First-principles data

Task: estimate the RPBE result for the (111) surface of Cu3Au-type MnNi3 (6.2 Å film).
Answer: workfunction 4.6 eV

Task: estimate the HSEsol result for the (010) surface of Sc3AlN4 (space group C2/m) (4.7 Å film).
Answer: calculated minimum direct energy gap 1.281 eV

Task: estimate the DFT (PBEsol) result for As2Ga2InSb (space group Cm) (under -1% of biaxial strain in the (001) plane (on the ordered crystal's own axes)).
Answer: cell parameter a 7.295 Å, b lattice parameter 12.54 Å and c-axis lattice parameter 4.149 Å

Task: estimate the DFT (PBE) result for the (100) surface of GeSi2 (space group I-4m2) (3.9 Å film, hydrogen-capped).
Answer: film thickness t between the outermost non-hydrogen atom centers 1.984 Å and minimum pair distance r_min (H atoms omitted) 2.353 Å

Task: estimate the MACE-MPA-0 (machine-learned potential) result for o-hafnium(IV) oxide (space group Pca2_1).
Answer: ΔE_f -3.7 eV atom⁻¹
When HfO2 (phase not stated) is measured, the formation enthalpy is -271 kcal/mol (298 K).

Q: What does DFT-LDA give for Sn2GeCSi4O16 (space group C2) (remark: doubtful: it includes the strain energy of another functional's geometry)?
A: The ΔE_f is -2.3 eV atom⁻¹.

Task: estimate the PET-OMAD-S (machine-learned potential) result for a neutral cesium vacancy (VCs) in Cl6Cs2GeHg (space group Amm2) (30-atom cell, from the pure elements).
Answer: defect formation enthalpy ΔH_f 4.0 eV

Q: What does DFT (PBEsol) give for the (11-20) surface of MnBi (manganese bismuthide) (space group P6_3/mmc) (8.3 Å film)?
A: The net magnetization is 1.7 Bohr magnetons per atom.

Q: What does DFT (PBEsol) give for GeSi (space group Iba2)?
A: The near-Fermi-level density of states (DOS, window half-width ≈ 0.4 eV) is 0.195 states/eV per atom.

Task: estimate the DFT (PBEsol) result for alpha-caesium antimony chloride (space group P321).
Answer: cell parameter a 7.525 Å and c-axis lattice parameter 9.221 Å
Experimentally, it has a = 7.633, c = 9.345 Å (diffraction).

Task: estimate the DFT (PBEsol) result for LiAuF6 (lithium hexafluoroaurate) (space group R-3).
Answer: cell parameter a 5.014 Å, c-axis lattice parameter 13.64 Å, density ρ 5.330 g/cc, average distance from each atom to its closest neighbor 1.932 Å and shortest interatomic contact 1.917 Å
Experimentally, LiAuF6 (R-3) has a = 4.995, c = 13.704 Å.

Q: What does r2SCAN+D3(BJ) give for an isolated sheet of I4MgZn (space group P2/m) (2 layers)?
A: The average distance from each atom to its closest neighbor is 2.866 Å, the thickness between the outermost atoms is 10.15 Å and the mean interlayer distance is 6.825 Å.